Q: What does r2SCAN+U give for BaV4O9 (P2/c)?
A: The computed E_g^dir is 1.07 eV.

Task: estimate the PBE result for BaPt (Fm-3m).
Answer: formation energy -0.65 eV/atom

Task: estimate the r2SCAN+rVV10 result for FeGaN2 (Pna2_1).
Answer: density 5.65 g/cc and cohesive energy (E_coh) 4.77 eV/atom

Task: estimate the r2SCAN+U+rVV10 result for KCrCl3 (P2_1/c).
Answer: formation energy -1.75 eV/atom
When KCrCl3 (phase not stated) is measured, the formation enthalpy is -203.7 kcal/mol, or -1.767 eV/atom.

Task: estimate the HSE06 result for Mg4Mn2TiO8 (I4/mmm).
Answer: magnetization M 0.00 Bohr magnetons per atom

Q: What does r2SCAN+rVV10 give for P2SeS2 (Cm)?
A: The average volume per atom is 26.0 Å^3/atom.

Task: estimate the DD-r2SCANH with spin-orbit coupling result for Li2ZrF6 (C2/c).
Answer: offset of the lowest direct gap above the band gap computed with DD-r²SCANH 0.00 eV

Task: estimate the r2SCAN+rVV10 result for Th3Pt2Cl2 (P-3m1).
Answer: density 9.89 g/cc, energy above the convex hull of competing phases 163 meV atom⁻¹, cohesive energy (E_coh) 6.34 eV/atom and D(E_F) 0.63 per eV per atom

Task: estimate the r2SCAN+rVV10 result for LiAgF4 (I4/mcm).
Answer: density 4.62 g/cc, energy above the convex hull of competing phases 29 meV atom⁻¹ and cohesive energy (E_coh) 3.27 eV/atom

Q: What does r2SCAN+rVV10 give for Zr2AsF2 (P-3m1)?
A: The average volume per atom is 15.9 Å^3/atom.

Q: What does r2SCAN+U give for monoclinic V2O3?
A: The average volume per atom is 10.1 Å^3/atom.
As measured, V2O3 (C2/c) has a volume of 10.01 Å³/atom (diffraction).

Task: estimate the r2SCAN+U result for FeB2O4 (P-1).
Answer: formation energy -2.33 eV/atom

Q: What does PBE+U give for CrVF5 (C2/c)?
A: The magnetization M is 0.00 Bohr magnetons per atom.
As measured, it has a saturation moment per atom of 0.123 μB.

Q: What does r2SCAN+rVV10 give for Ag3AuTe2 (P2_1)?
A: The formation energy is -0.05 eV/atom.

Q: What does r2SCAN+rVV10 give for BaFe2As2 (I4/mmm)?
A: The density is 6.27 g/cc, the energy above the convex hull of competing phases is -83 meV atom⁻¹, the cohesive energy (E_coh) is 4.33 eV/atom and the D(E_F) is 0.10 per eV per atom.

Q: What does r2SCAN+D4 give for NOCl (Pnma)?
A: The formation energy is -0.05 eV/atom.

Task: estimate the r2SCAN result for Zr3Cd2B4 (P-3m1).
Answer: formation energy -0.74 eV/atom

Q: What does HSE06 give for EuHfO3 (Pnma)?
A: The computed energy gap is 2.42 eV.

Q: What does r2SCAN give for Eu2O2Br (P-3m1)?
A: The density is 6.85 g/cc, the energy above the convex hull of competing phases is -101 meV atom⁻¹, the cohesive energy (E_coh) is 5.33 eV/atom and the D(E_F) is 1.73 per eV per atom.

Task: estimate the r2SCAN result for Al4SiC4 (P63mc).
Answer: average volume per atom 11.2 Å^3/atom
In the lab, Al4SiC4 (P63mc) shows a volume of 11.20 Å³/atom (298 K, diffraction).

Q: What does r2SCAN give for GdPd3H (P4mm)?
A: The avg. E_bind of H in the lattice is -0.09 eV/atom, the volume change upon hydrogen uptake relative to the hydrogen-free structure is 3.7 %, the ΔE vs. competing phases (all H extracted) is -157 meV atom⁻¹, the energy above hull after full H removal is -157 meV atom⁻¹ and the average H binding energy is -0.09 eV.

Q: What does r2SCAN give for Fe4B (P4/mbm)?
A: The maximum atomic magnetic moment μ_max is 2.94 Bohr magnetons, the saturation magnetic polarisation J_s is 2.17 T, the magnitude of the spin polarisation P at the Fermi energy is 47 % and the min(E_non-FM) − E_FM is 179 meV per magnetic atom.
As measured, Fe4B (amorphous) has a saturation magnetisation of 1.58 T (298 K).

Q: What does PBE force theorem, mean field give for MnCoRhGe (F-43m) (transition: Curie)?
A: The MFA Curie temperature from force-theorem J_ij is 1107 K.

Task: estimate the PBE result for Zr6Co2Cu (I4/mcm).
Answer: formation energy -0.22 eV/atom